Simulation summary

| Compound | Space group | Case | observed | Method | Remark | Result |
|---|---|---|---|---|---|---|
| tetragonal RuTiCa2O6 | I4/m | on the lattice of Sr2TiRuO6 | - | GGA-PBE | doubtful | largest on-site spin moment 1.078 Bohr magnetons |
| GdGa2AlO6 | R3 | on the lattice of InGa2AlO6 | - | GGA-PBEsol | - | largest on-site spin moment 6.774 Bohr magnetons |
| trigonal Ag3Mn2Na2O6 | P-31m | - | - | PBE+U | - | largest on-site spin moment 3.860 Bohr magnetons |
| tetragonal CrMn2CSi | I4/mcm | - | - | GGA-PBE | - | largest on-site spin moment 1.370 Bohr magnetons |
| orthorhombic Nb2FeAlBa4O12 | Amm2 | +4.5% uniaxial strain along [010], other dimensions held | - | GGA-PBE | - | largest on-site spin moment 3.902 Bohr magnetons; E_strained − E_unstrained 19.18 meV atom⁻¹; stress along the uniaxial loading direction (positive for tension) 9.420 GPa |
| rhombohedral Bi2MnTe4 | R-3m | +3% biaxial strain in the (0001) plane, other dimensions held | unstrained Bi2MnTe4 (R-3m): ordered moment = 4.04 μB (for Mn, 10 K, neutron powder diffraction) | LDA | - | largest on-site spin moment 4.666 Bohr magnetons |
| monoclinic CoCuLi4O4 | P2/m | - | - | revPBE | - | largest on-site spin moment 0.997 Bohr magnetons |
| trigonal V2NiK3O8 | P-3m1 | - | - | r²SCAN | - | largest on-site spin moment 1.900 Bohr magnetons |
| NiSnI6 | R3 | - | - | LDA (VWN) | - | largest on-site spin moment 1.154 Bohr magnetons |
| CoBr2 | - | sheet, +3% biaxial strain in its plane | - | HSE | - | largest on-site spin moment 2.637 Bohr magnetons |
| cubic PdFe | Pm-3m | - | PdFe (CuAuI type, P4/mmm): ordered moment = 2.85 μB (for Fe) | rev-vdW-DF2 | not the ground state | largest on-site spin moment 3.029 Bohr magnetons |
| tetragonal FeCuLiF6 | P42nm | - | - | r²SCAN | - | largest on-site spin moment 4.270 Bohr magnetons |
| TiMnCl6 | - | free-standing 2D crystal | - | GGA-PBEsol | - | largest on-site spin moment 4.185 Bohr magnetons |
| tetragonal FeTa4P | P4/mcc | - | - | GGA-PBE | - | largest on-site spin moment 0.000 Bohr magnetons |
| tetragonal MnNaAs | P4/nmm | +2.4% biaxial strain in the (110) plane | unstrained MnNaAs (tetragonal Cu2Sb-type, P4/nmm): ordered moment = 4 μB (powder, for Mn, neutron diffraction) | GGA-PBEsol | - | largest on-site spin moment 3.376 Bohr magnetons; E_strained − E_unstrained 5.491 meV atom⁻¹; mean biaxial stress (tension positive) 1.896 GPa |
| trigonal FeSe2 | P-3m1 | - | - | HSE | not the ground state | largest on-site spin moment 2.634 Bohr magnetons |
| H2MnO2 | - | sheet, -1% biaxial strain in its plane | - | r²SCAN | - | largest on-site spin moment 4.563 Bohr magnetons; E_strained − E_unstrained 1.277 meV atom⁻¹; avg. in-plane σ2D (tension > 0) -0.822 N/m |
| hexagonal Hg3RuEu10 | P63/mmc | - | - | PBE+U | - | largest on-site spin moment 6.860 Bohr magnetons |
| hexagonal AlInCo4O7 | P63/mmc | - | - | PBE+U | - | largest on-site spin moment 2.680 Bohr magnetons |
| rhombohedral MnTlCs2F6 | R-3m | - | - | PBE+U | - | largest on-site spin moment 4.600 Bohr magnetons |
| 4H-SrMnO3 | P63/mmc | -3% biaxial strain in the (0001) plane | unstrained SrMnO3 (cubic perovskite, Pm-3m): ordered moment = 2.6 μB (for Mn) | GGA-PBE | not the ground state | largest on-site spin moment 2.653 Bohr magnetons; E_strained − E_unstrained 19.92 meV atom⁻¹; mean biaxial stress (tension positive) -8.996 GPa |
| NiHfF6 | Fm-3m | - | - | LDA | - | largest on-site spin moment 1.694 Bohr magnetons |
| Ba4NiZn | F-43m | - | - | GGA-PBE | - | largest on-site spin moment 0.010 Bohr magnetons |
| Ca2FeF6 | Cmce | - | - | r²SCAN | - | largest on-site spin moment 3.700 Bohr magnetons |
| cubic NiO | Fm-3m | -1.6% biaxial strain in the (110) plane | unstrained NiO (Fm-3m): ordered moment = 1.698 μB (for Ni, 300 K, neutron powder diffraction) | r²SCAN | not the ground state | largest on-site spin moment 1.694 Bohr magnetons |
| spinel Ni2GeO4 | - | spins alternating (001) planes | Ni2GeO4 (spinel, Fd-3m): ordered moment = 2.2 μB (for Ni, neutron diffraction) | PBEsol+U | - | largest on-site spin moment 1.676 Bohr magnetons |
| perovskite MnRbF3 | - | +2% uniaxial strain along [110] | - | LDA | - | largest on-site spin moment 4.002 Bohr magnetons; E_strained − E_unstrained 1.373 meV atom⁻¹; stress along the uniaxial loading direction (positive for tension) 1.722 GPa |
| monoclinic RuTaO4 | P21/c | - | - | GGA-PBE | - | largest on-site spin moment 0.586 Bohr magnetons |
| rhombohedral V8TiHf3 | R3m | - | - | GGA-PBE | - | largest on-site spin moment 0.010 Bohr magnetons |
| tetragonal Fe2Ba2OS2F2 | I4/mmm | - | - | GGA-PBE | - | largest on-site spin moment 3.500 Bohr magnetons |
| orthorhombic PtGd3Ge2 | Pnma | - | - | PBE+U | - | largest on-site spin moment 6.990 Bohr magnetons |
| tetragonal Mn2Na2AsSb | P4mm | -0.75% biaxial strain in the (001) plane | - | LDA | - | largest on-site spin moment 3.862 Bohr magnetons |